Simulation summary

Compound  Symmetry  Method  Bulk elastic modulus [GPa]  expt.
Al2SiS  I-42d, #122  DFT-r2SCAN  72  -
orthorhombic chromium monoboride  -  DFT-r2SCAN  285  bulk modulus 269 GPa (powder, X-ray diffraction under hydrostatic compression)
Ni2AsTe2  P6_3/mmc, #194  r²SCAN+rVV10  42  -
Ag2Mg3La  P6/mmm, #191  DFT-r2SCAN  53  -